1. Ga2Ti6P in P-62m: PET-OMat-S (machine-learned potential) mean atomic volume 16 Å³ per atom
2. Ba2LaRuO6 in R-3, +1.6% uniaxial strain along [1-100], other dimensions held: DFT (r2SCAN) highest spin magnetic moment among all atomic sites 2.104 μB, strain energy E_s 1.958 meV/atom, stress along the uniaxial loading direction (positive for tension) 2.967 GPa; vs measured: unstrained Ba2LaRuO6 (P-1): ordered moment 1.96 μB (powder, for Ru, neutron diffraction)
3. Al2Pd in Fm-3m: r2SCAN+D3(BJ)-ATM mean atomic volume 17 Å³ per atom
4. Ti2SiGeO8 in I-4m2: SevenNet-l3i5+D3(BJ) (machine-learned potential) G_Hill 80.42 GPa, Young's modulus E in the Hill approximation 217.6 GPa, elastic stiffness constant C11 369.4 GPa, elastic stiffness constant C12 162.3 GPa, elastic stiffness constant C13 177.8 GPa, elastic stiffness constant C33 460.6 GPa
5. RhPbRbF6 in F-43m: DFT (LDA) average electron effective mass 0.79 mₑ
6. AgCo4 in I4/m, +3% biaxial strain in the (001) plane: PET-OMat-S (machine-learned potential) mean atomic volume 12 Å³ per atom
7. Al7CoTa2Ti2 in Imm2, under biaxial strain of -1.5% in the (001) plane: SOGGA mean density of states in a window of roughly ±0.4 eV centred on E_F 0.585 states/eV per atom, spin polarisation in the vicinity of the Fermi level -2.04 %, highest spin magnetic moment among all atomic sites 0.459 μB
8. C16H12S2 in P21: HSE06+D3 average electron effective mass 6.34 mₑ
9. ordered Hf0.5Zr0.5N in P-6m2: hybrid DFT (HSE06) (remark: doubtful: it includes the strain energy of another functional's geometry) formation energy -1.8 eV per atom
10. Mn2NbZr in I41/amd, alternating spin-up and spin-down (001) planes: DFT (PBEsol) mean atomic volume 15 Å³ per atom
11. BaGe2As2 in P42mc: DFT (r2SCAN) mean atomic volume 27 Å³ per atom; vs measured: volume 26.26 Å³/atom (diffraction)
12. Al2Ag4La in I4/mmm, lattice parameters set to LaPd4Al2 values: DFT (PBEsol) mean density of states in a window of roughly ±0.2 eV centred on E_F 0.397 states/eV per atom